formula; space group; case; lab value; method; remark; result
orthorhombic Al1 Au1 La1; Imm2; on the lattice of LaZnAl; -; GGA-PBEsol; -; resistivity at 300 K 43.8 μΩ cm
wurtzite GaP; -; +1.5% biaxial strain in the (11-20) plane; -; rMS-RPBEl; -; "energy relative to the unstrained cell 6.180 meV/atom; mean in-plane stress, positive in tension 2.989 GPa"
gamma-TaNO; -; -4.5% uniaxial strain along [001]; TaNO (C2/m): a = 12.931, b = 3.874, c = 6.698 Å (powder X-ray diffraction, on the paper's own axes); r²SCAN; -; "lattice constant a 13.11 Å; lattice constant b 3.884 Å; lattice constant c 6.420 Å; density 8.843 g/cm³; mean distance to the nearest neighbour 1.936 Å; shortest distance from Ta to its first shell of neighbours 1.878 Å"
tetragonal Al2 Co3 V1; P4/mmm; -; -; r2SCAN+rVV10; -; volume 11.5 Å³ per atom
cubic Al1 Ti1; Pm3̄m; on the lattice of FeAl; -; HSE06; without LO-TO splitting; highest zone-center phonon frequency 501 cm⁻¹
tetragonal Br4 Li1 Na1 Rb2; P4mm; -; -; r²SCAN; doubtful: the cell and its end members may not have kept one structure; energy of mixing from RbLiBr2 and RbNaBr2 in the P4/nmm structure 4.143 meV/atom
trigonal Al2 As1 Ga1 P2; P3m1; -; -; r²SCAN; -; formation energy -0.63 eV per atom
trigonal Ag1 Cd1 Li1 O2; P3m1; -; -; GGA-PBEsol; -; lowest optical phonon at the zone centre (negative if imaginary) 51.95 cm⁻¹
Sr4SeTe3; Cmmm; -; -; r2SCAN+rVV10; -; volume 35.3 Å³ per atom
1T-VSe₂; -; +1% uniaxial strain along [0001]; -; LDA; doubtful; "energy relative to the unstrained cell 0.030 meV/atom; uniaxial stress, positive in tension 0.343 GPa"
trigonal As1 Cs1 K1 Na1; P3̄m1; -; -; r²SCAN; -; formation energy -0.49 eV per atom
L12 ScRh₃; -; on the lattice of TaRh3; -; r²SCAN; without LO-TO splitting; highest zone-center phonon frequency 253 cm⁻¹